{"formula": "rhombohedral ZnB2GeO6", "sg": "R-3", "xc": "r²SCAN", "ΔE_f [eV per atom]": -2.2}
{"formula": "tetragonal BaMg2P2", "sg": "I4/mmm", "xc": "r²SCAN", "harmonic mean of the directional hole effective masses [m0]": 0.548}
{"formula": "tetragonal LuCuP2", "sg": "P4/nmm", "xc": "GGA-PBEsol", "ΔE_f [eV per atom]": -0.9}
{"formula": "Sn2HfGeO6", "sg": "R3", "xc": "rev-vdW-DF2", "mean atomic volume [Å3/atom]": 16}
{"formula": "tetragonal K3Na2AuO2Te", "sg": "P-4m2", "case": "biaxial ε_∥ = +2%, (001) plane", "xc": "RS-DDH+SOC", "computed energy band gap [eV]": 3.5}
{"formula": "tetragonal Cs2RbNbOF5", "sg": "I4mm", "case": "biaxial ε_∥ = +1%, (100) plane", "xc": "LDA", "DOS within ~0.2 eV of E_F [states/eV per atom]": 0.538, "energy relative to the unstrained structure [meV per atom]": 0.773, "mean biaxial stress (tension positive) [GPa]": 0.607}
{"formula": "PdSi", "sg": "C2/m", "case": "on the lattice of NiSi", "xc": "N12", "computed energy band gap [eV]": 0.0, "experiment": "unstrained PdSi (B31, Pnma): band gap = 0 eV (a metal, no gap)"}
{"formula": "trigonal TlPtBiO6", "sg": "P312", "case": "biaxial ε_∥ = -0.8%, (10-10) plane", "xc": "SOGGA", "mean atomic volume [Å3/atom]": 13}
{"formula": "rhombohedral CdHgS2", "sg": "R3m", "case": "biaxial ε_∥ = +0.75%, (10-10) plane", "xc": "r²SCAN", "computed energy band gap [eV]": 0.5}
{"formula": "TaIrCoCu", "sg": "F-43m", "xc": "r²SCAN", "mean atomic volume [Å3/atom]": 14}
{"formula": "niccolite (nickel arsenide)", "case": "biaxial ε_∥ = +3%, (10-10) plane", "xc": "GGA-PBEsol", "computed energy band gap [eV]": 0.0, "experiment": "unstrained NiAs (niccolite, P63/mmc): band gap = 0 eV (metallic, no gap)"}
{"formula": "triclinic C8H8OS2", "sg": "P-1", "xc": "DSH", "computed lowest direct bandgap [eV]": 4.171}
{"formula": "orthorhombic Sr3NbN3", "sg": "Cmcm", "case": "with the lattice vectors of Ca3NbN3", "xc": "HSE", "computed energy band gap [eV]": 1.4}
{"formula": "tetragonal CsNaCd2P2", "sg": "P4mm", "case": "with the lattice vectors of CsNaMg2P2", "xc": "HSE", "computed energy band gap [eV]": 0.9}
{"formula": "HfZr2CrC4", "sg": "C2/m", "xc": "HSE", "ΔE_f [eV per atom]": -0.6}
{"formula": "orthorhombic TiAg6Al6", "sg": "Immm", "xc": "PET-OMat-S (machine-learned potential)", "lowest ω_opt(Γ) (< 0 if imaginary) [cm⁻¹]": -51.85}
{"formula": "tetragonal Sb3Cl14Br", "sg": "I4/m", "xc": "r2SCAN+rVV10", "m_e* [m0]": 0.39}
{"formula": "BaCrO4", "sg": "I41/a", "case": "-1% uniaxial strain along [100]", "xc": "PET-MAD-S 1.6 (machine-learned potential)", "mean atomic volume [Å3/atom]": 16, "experiment": "unstrained BaCrO4 (Pnma): volume = 15.38 Å³/atom (diffraction)"}
{"formula": "RbInP", "sg": "C2/m", "xc": "PET-MAD-S 1.6 (machine-learned potential)", "mean atomic volume [Å3/atom]": 29}
{"formula": "monoclinic Mg2Mn2S3Te", "sg": "Cm", "case": "120° spiral magnetic order", "xc": "GGA-PBEsol", "maximum spin magnetic moment on a single atom [μB]": 4.147, "energy difference ΔE with respect to the FM-initialised solution [meV per Mn atom]": -204.7}
{"formula": "monoclinic FeCo4Zn", "sg": "C2/m", "xc": "GGA-PBEsol", "⟨d_NN⟩ (Zn site, 14-fold coordination) [Å]": 2.641}
{"formula": "orthorhombic Tl3GaAlSb5", "sg": "Imm2", "xc": "r²SCAN", "longest Ga–X distance (X = first-shell neighbor) [Å]": 2.707}
{"formula": "ilmenite nickel titanium oxide", "case": "4 GPa", "xc": "WC", "net magnetic moment μ [μB per atom]": 0.4, "experiment": "NiTiO3 (R-3) at ambient pressure: saturation moment per atom = 0.446 μB (in a saturating field, 1.5 K, pulsed-field magnetisation)"}
{"formula": "monoclinic TaV3B4", "sg": "Cm", "case": "Cm configuration", "xc": "PBEsol+DMFT", "computed energy band gap [eV]": 0.0}
{"formula": "Sc2VAsO8", "sg": "I-4", "case": "+2% uniaxial strain along [001]", "xc": "HSE", "m_e* [m0]": 3.14}
{"formula": "GaB4As3PSb", "sg": "P1", "xc": "mTASK", "harmonic mean of the directional hole effective masses [m0]": 0.197}
{"formula": "Ga4B3P7", "sg": "Imm2", "xc": "GGA-PBEsol", "m_e* [m0]": 0.33}
{"formula": "hexagonal krypton (Kr)", "sg": "P63/mmc", "case": "0.5 GPa", "xc": "HSE06+D3", "computed energy band gap [eV]": 8.7, "experiment": "Kr (solid, Fm-3m) at ambient pressure: band gap = 11.61 eV"}
{"formula": "zinc-blende silicon carbide", "case": "+2% (111) biaxial strain, out-of-plane dimension fixed", "xc": "AM05", "m_e* [m0]": 0.29, "experiment": "unstrained SiC (zincblende, F-43m): electron mass = 0.31 m_e"}
{"formula": "Cu2Sb-type manganese aluminum germanide", "sg": "P4/nmm", "case": "-1% [100] uniaxial strain", "xc": "GGA-PBEsol", "DOS within ~0.2 eV of E_F [states/eV per atom]": 0.556, "spin polarization around the Fermi energy [%]": -44.00, "maximum spin magnetic moment on a single atom [μB]": 1.805, "energy relative to the unstrained structure [meV per atom]": 0.429, "σ_uniaxial (tensile > 0) [GPa]": -1.123, "experiment": "unstrained MnAlGe (P4/nmm): ordered moment = 1.4 μB (powder, for Mn, neutron diffraction)"}
{"formula": "Cu2GaScO4", "sg": "P-3m1", "xc": "LDA+U", "mean atomic volume [Å3/atom]": 11}
{"formula": "orthorhombic In4GaAs3Sb2", "sg": "Imm2", "xc": "PET-OMat-S (machine-learned potential)", "mean atomic volume [Å3/atom]": 25}